Simulation summary

[r²SCAN+D3] intermetallic CeRhIn5 [#123]: spin moment per Ce atom = 0.95 μ_B; vs expt.: ordered moment 0.75 μB (for Ce)
[PBE+D3] CeIr2 [Fd-3m]: spin moment per Ce atom = 0.00 μ_B
[r²SCAN+rVV10] CeOs4P12 (cerium osmium phosphide) [#204]: spin moment per Ce atom = 0.53 μ_B
[HSE06+D3] intermetallic CeSn3 [#221]: spin moment per Ce atom = 0.99 μ_B